Crystal, Space group, System, Method, Remark, Result, measured
Cs4WSO6, P3, -, PBE, -, directional harmonic mean hole mass ⟨1/mh*⟩⁻¹ 1.849 mₑ, -
ordered Sn0.1Si0.4Ge0.5, "Cm, no. 8", -, PBE, -, shortest Ge nearest-neighbour distance 2.415 angstrom; longest center-to-vertex distance in the Ge coordination polyhedron 2.656 angstrom, -
SiO2, I41/amd, +3% biaxial strain in the (100) plane, HSE06@PBE, -, computed direct band gap 8.056 eV, "unstrained SiO2 (P42/mnm): optical gap 8.75 eV (single crystal, 290 K, optical absorption threshold)"
Ca2TiRuO6, P4/mmm, -, r2SCAN+rVV10, doubtful, maximum spin magnetic moment on a single atom 1.448 μ_B, -
S3SeSnZr, "P3m1, no. 156", "(0001) biaxial strain, ε = -0.75%", rev-vdW-DF2, -, average volume per atom 23.4 Å³ per atom, -
HfTiO4, P21/m, -, r2SCAN, -, directional harmonic mean hole mass ⟨1/mh*⟩⁻¹ 1.802 mₑ, -
platinum silicide PtSi, "Pm-3m, no. 221", -, SCAN, -, mean density of states in a window of roughly ±0.2 eV centred on EF 0.295 states/eV per atom; average vF 10.55 10⁵ m/s, -
LaYAl2O6, P-3m1, -, r2SCAN, -, directional harmonic mean hole mass ⟨1/mh*⟩⁻¹ 1.792 mₑ, -
Re-Fe-Pt compound Re3Fe3Pt2, "Amm2, no. 38", "ε_[001] = -4.5%, uniaxial", r2SCAN, -, mean density of states in a window of roughly ±0.2 eV centred on EF 0.788 states/eV per atom; spin polarization near EF -11.74 %; maximum spin magnetic moment on a single atom 2.450 μ_B, -
skutterudite CoP3, -, -, r2SCAN, doubtful, mean density of states in a window of roughly ±0.4 eV centred on EF 0.036 states/eV per atom, -
ordered Sn0.125Si0.875C, "Cm, no. 8", -, LDA, -, computed bandgap energy 1.59 eV, -
BGaInN4Sc, "P2/m, no. 10", -, PBEsol, -, incompressibility 114 GPa, -
scandium gold germanide ScAuGe, "P63mc, no. 186", "(11-20) biaxial strain, ε = +2%", PBEsol, -, "energy difference ΔE with respect to the unstrained lattice 6.764 meV/atom; average in-plane normal stress (+ tensile, − compressive) 2.884 GPa", -
beta-O7Si2Y2, "C2/m, no. 12", "ε_[010] = +0.5%, uniaxial", PBEsol, -, "energy difference ΔE with respect to the unstrained lattice 0.103 meV/atom; σ (uniaxial, tension positive) 0.485 GPa", -
Ca-Mg-Bi compound CaMg2Bi2, "P-3m1, no. 164", -, r2SCAN+D3(BJ), -, average volume per atom 29.6 Å³ per atom, "volume 29.57 Å³/atom (173 K, diffraction)"
hafnium zirconium titanium nitride Hf3ZrTi2N6, "P-1, no. 2", "(001) biaxial strain, ε = +0.8%", LDA, -, mean density of states in a window of roughly ±0.4 eV centred on EF 0.370 states/eV per atom, -
barium zirconium lead oxide Ba2ZrPbO6, "Fm-3m, no. 225", "(111) biaxial strain, ε = -2%", PBE, -, computed bandgap energy 1.98 eV, -
L12 Pt3Sc, -, -, PBEsol, -, mean density of states in a window of roughly ±0.2 eV centred on EF 0.660 states/eV per atom; average vF 3.980 10⁵ m/s; Drude plasma energy ħω_p averaged over directions 4.874 eV; orientationally averaged ρλ figure of merit 10.29 10⁻¹⁶ Ω m², -
scandium aluminum oxide Sc3AlO6, "Cm, no. 8", -, MACE-MPA-0 (machine-learned potential), -, formation energy -3.45 eV atom⁻¹, -
Cl4Cu3Ni3P4, "Imm2, no. 44", -, PBE, -, formation energy -0.16 eV atom⁻¹, -
GeInNaS4, "P63, no. 173", at a pressure of 8 GPa, GLLB-SC, -, computed direct band gap 2.840 eV, -
scandium indium nitride Sc2InN3, "P-3m1, no. 164", "ε_biax = +2.4% in the (0001) plane, all other strains zero", PET-MAD-S 1.6 (machine-learned potential), -, lowest zone-centre optic mode frequency (negative when imaginary) 122.5 cm-1, -
vanadium tantalum hafnium carbide VTaHfC3, "P3m1, no. 156", -, r2SCAN, doubtful: it includes the strain energy of another functional's geometry, formation energy -0.80 eV atom⁻¹, -
Lu3Sm2Fe19B6, P6/mmm, -, PBE, -, formation energy -0.27 eV atom⁻¹, -
La2Zr2O7, Fd-3m, -1.6% uniaxial strain along [001], HSE06@PBE, -, computed direct band gap 5.608 eV, -
Ni3S2, R32, +1.5% biaxial strain in the (0001) plane, PBE, -, "mean density of states in a window of roughly ±0.2 eV centred on EF 0.433 states/eV per atom; energy difference ΔE with respect to the unstrained lattice 4.964 meV/atom; average in-plane normal stress (+ tensile, − compressive) 3.778 GPa", -
cadmium tin selenide CdSn5Se6, "Cmm2, no. 35", -, LDA, -, lattice parameter along the a axis 7.360 angstrom; length of lattice vector b 21.45 angstrom; c-axis length 3.873 angstrom; mass density 6.407 g/cm^3; average nearest-neighbor distance 2.808 angstrom, -
lanthanum ruthenium bismuth oxide LaRu2BiO6, "R32, no. 155", -, WC, -, net spin moment 0.19 μB per atom, -
thallium chloride TlCl, "Fm-3m, no. 225", -, PBE, -, lattice parameter along the a axis 6.521 angstrom; mass density 5.745 g/cm^3; average nearest-neighbor distance 3.261 angstrom; d_min(Tl–any atom) 3.261 angstrom, density 6.37 g/cm³ (NaCl structure); TlCl (Fm-3m): a = 6.3 Å (film)
cadmium zinc telluride Cd5ZnTe6, "P3m1, no. 156", "(11-20) biaxial strain, ε = +0.75%", LDA, -, conduction-band effective mass 0.06 mₑ, -
6H-SZn, "P63mc, no. 186", "(0001) biaxial strain, ε = -3%", PBE+D3(BJ)+U, -, directional harmonic mean hole mass ⟨1/mh*⟩⁻¹ 0.465 mₑ, unstrained SZn (phase not stated): hole mass 0.58 m_e
ordered Ga0.75Al0.25Sb, "Pmm2, no. 25", "ε_[010] = -0.75%, uniaxial", PET-MAD-S 1.6+D3(BJ) (machine-learned potential), -, average volume per atom 28.5 Å³ per atom, -